{"formula": "Cu4Al3", "sg": "C2/m", "case": "(100) surface, 4.2 Å film", "xc": "PBEsol", "calculated band-gap energy [eV]": 0.00, "experiment": "bulk Cu4Al3 (monoclinic): band gap = 0 eV (metallic, no gap)"}
{"formula": "MnGa", "case": "thin (110)-oriented layer, parent-cubic {100} orientation, thickness of about 9 Å, with replacement of the outermost gallium by tin", "xc": "revPBE", "calculated band-gap energy [eV]": 0.00}
{"formula": "CdZnSe2", "sg": "P3m1", "xc": "HSE06@PBE", "calculated band-gap energy [eV]": 1.64, "experiment": "CdZnSe2 (alloy, F-43m): band gap = 2.1 eV (experimental value quoted from Adachi's 2009 compilation)"}
{"formula": "PbSnTe2", "sg": "P4/mmm", "xc": "r2SCAN", "calculated band-gap energy [eV]": 0.22}
{"formula": "CdInAlO4(11-20)", "sg": "No. 160", "case": "8.4 Å thick film", "xc": "PW91", "calculated band-gap energy [eV]": 1.12}
{"formula": "Ta4InTe4Se4(001)", "sg": "No. 216", "case": "5.6 Å thick film", "xc": "r2SCAN", "calculated band-gap energy [eV]": 0.00}
{"formula": "GaAlSe3", "sg": "No. 9", "xc": "HSE06", "calculated band-gap energy [eV]": 2.49}
{"formula": "SbI3", "case": "nanosheet", "xc": "SCAN", "calculated band-gap energy [eV]": 2.39}